crystal, space group, system, expt., theory, remark, result
C₂N₃Nb₂Ta₃, P3m1, "Hf substitutional on Ta (site 1 of 3), sublattice concentration 1/12", -, HSE, -, density of states N(E) averaged over approximately EF ± 0.4 eV 0.358 states/eV per atom
AlBBaF₂O₃, P6̄2c, "P substitutional on O, sublattice concentration 1/18", undoped AlBBaF2O3 (P-62c): optical gap = 7.52 eV (UV absorption edge), RS-DDH, doubtful, computed widest band gap in the vicinity of the Fermi level 4.067 eV
Mo₂Ni₃P₃W, Amm2, -, -, r²SCAN, -, V/N 12.1 A^3/atom
ordered Sb₂Se₀.₅Te₂.₅, P2/m, -, -, B3LYP, -, computed electronic band gap 0.72 eV
O₂SnZn(001) surface, P1̄, 13.3 Å thin film, -, HSE, -, computed electronic band gap 2.38 eV
HgGa2Se3Te, P1, "neutral Ga vacancy (site 2 of 2), 35-atom cell", -, GGA-PBEsol, -, total spin magnetic moment of the cell 1 μB; largest local magnetic moment (spin contribution) 0.268 μB
NSiTi₂, P6₃/mmc, "Bi substitutional on Si, sublattice concentration 1/8", -, r²SCAN, -, density of states N(E) averaged over approximately EF ± 0.4 eV 0.495 states/eV per atom
Mo₂ReTe₈V, Imm2, -, -, rev-vdW-DF2, -, computed electronic band gap 0.49 eV
Fe₂MnNi₃(100) surface, P4/nmm, 3.5 Å thin film, -, GGA-PBEsol, -, avg. NN distance rNN 2.405 Å; separation of the film's two opposite outermost atomic planes 2.489 Å; shortest interatomic distance 2.358 Å
Ag₃S₆ScY₂, P31m, -, -, GGA-PBEsol, -, V/N 21.5 A^3/atom
SSe₄Sn₄, Cm, -, -, MS-B86bl, doubtful: it includes the strain energy of another functional's geometry, formation energy from the elements -0.29 eV/atom
Zr2Co3Si4, Cmce, -, -, r²SCAN, -, V/N 13.3 A^3/atom